DFT results

| Compound | Space group | Case | Functional | Result | experiment |
|---|---|---|---|---|---|
| tellurobismuthite (Bi2Te3) | - | - | r2SCAN+rVV10, quasi-harmonic to first order | r²SCAN orientation-averaged coefficient of linear thermal expansion at 300 K 13.2 ppm/°C; mean linear CTE (300–1000 K, r2SCAN) 13.3 ppm/°C; thermodynamic Gruneisen parameter γth at T = 300 K from the r2SCAN meta-GGA 0.92; r2SCAN thermal pressure coefficient at 300 K 1.07 MPa/K | linear thermal expansion coefficient = 16 10⁻⁶/K (tetradymite, 300 K), Grüneisen parameter = 1.6 (average over Brillouin zone) |
| La2Sc3Ni5 | No. 59 | - | DFT-r2SCAN | magnetic moment per atom 0.00 μB per atom | - |
| spinel CuRh2Se4 | - | (1 1 0)-oriented surface | DFT-r2SCAN | specific surface energy 0.83 J/m2 | - |
| BaY3InSi2 | No. 6 | - | PET-OMat, harmonic, on a structure that the potential relaxed and DFT didn't | wavenumber of the lowest-lying q = 0 optical phonon computed with an ML potential (negative for an unstable mode) 16 cm-1; ML-potential frequency of the top Gamma-point phonon excluding the LO shift 340 cm-1; minimum phonon frequency over cell-doubling q-points with a machine-learned interatomic potential (negative values denote imaginary frequencies) 5 cm-1; imaginary soft-mode frequency from an ML potential (most negative value, 0 if none) 0 cm-1; maximum phonon frequency (machine-learning potential) 341 cm-1; MLIP-predicted mean phonon wavenumber 141 cm-1 | - |
| La2ZnO4 | No. 139 | - | DFT-r2SCAN | average volume per atom 14.6 Å3/atom | - |
| BaGa3SbO5 | No. 76 | - | DFT-r2SCAN | E_f -1.80 eV per atom | - |
| YCuZrS4 | No. 74 | - | DFT-r2SCAN | ρ 4.06 g/cm^3; energy relative to competing phases 8 meV/atom; E_coh 5.33 eV per atom | - |
| Na7AgPd4Te7Se | Cm | - | DFT-r2SCAN | E_f -0.74 eV per atom | - |
| BeScON | Pca21 | (010) surface | DFT-r2SCAN | specific surface energy 1.14 J/m2 | - |
| K2Ba3Nb2Re2O13 | No. 12 | - | DFT-r2SCAN | computed band gap Eg 0.71 eV | - |
| Fe2Nb4O13 | C2/m | - | DFT-r2SCAN | shear modulus of elasticity 54 GPa; Young modulus 146 GPa | - |
| PrPtPb | F-43m | - | DFT-PBEsol | bulk modulus B 84 GPa | - |
| ScVGe | P-62m | - | DFT-PBEsol | bulk modulus B 117 GPa | - |
| Cr3C2 | No. 63 | - | DFT-r2SCAN | ρ 6.54 g/cm^3; E_coh 5.12 eV per atom; total DOS at the Fermi energy 0.395 per eV per atom | Cr3C2 (Pnma): cohesive energy = 5.59 eV per atom (from measured formation heat and elemental cohesive energies); Cr3C2 (orthorhombic, Pnma): density = 6.68 g/cm³ (X-ray density) |
| K13Fe17O32 | No. 82 | - | r2SCAN+U | bulk modulus B 62 GPa | - |
| β-TeO2 | No. 61 | - | HSE06+D3 | average volume per atom 15.0 Å3/atom | volume = 15.36 Å³/atom (diffraction) |
| Hf2Ni6Ga5 | No. 200 | - | DFT-r2SCAN | shear modulus of elasticity 80 GPa; Young modulus 208 GPa | - |
| Zn5O4 | No. 166 | - | DFT-r2SCAN | E_f -1.30 eV per atom | - |
| SrNb2 | No. 11 | - | DFT-r2SCAN | average volume per atom 30.8 Å3/atom | - |
| CsPbAsSe3 | No. 198 | - | DFT-r2SCAN | E_f -0.71 eV per atom | - |
| NiAuB | No. 59 | - | DFT-r2SCAN | E_f -0.15 eV per atom | - |
| MgSc2WTe6 | No. 2 | - | r2SCAN+rVV10 | ρ 6.32 g/cm^3; energy relative to competing phases 54 meV/atom; E_coh 4.27 eV per atom; total DOS at the Fermi energy 0.16 per eV per atom | - |
| Ti3Mn5Al | C2/m | double counting: fixed, bands: pbesol, kelvin: 600 | PBEsol+DMFT at 600 K with a fixed double counting, paramagnetic | DMFT spectral gap in the paramagnetic state 0.0 eV; m*/m_DFT from DMFT 2.00; γ_DMFT per f.u. 52.4 mJ/(mol K²); DMFT long-time local moment along one axis in the paramagnetic state, maximum over sites 1.08 μ_B; maximum DMFT instantaneous local moment √⟨m_z²⟩ 2.35 μ_B | - |
| ScMnCoSi2 | P4/nmm | (104) surface | DFT-r2SCAN | specific surface energy 1.87 J/m2 | - |